Computed values

Formula; Symmetry; System; Theory; Result; observed
2H-AgAlO2; -; -; PBEsol; volume 11.0 Å3/atom; volume 11.09 Å³/atom (diffraction)
orthorhombic SnSe; #62; two-dimensional crystal, 2 monolayers; r2SCAN+rVV10; cleavage energy 0.51 J m⁻²; -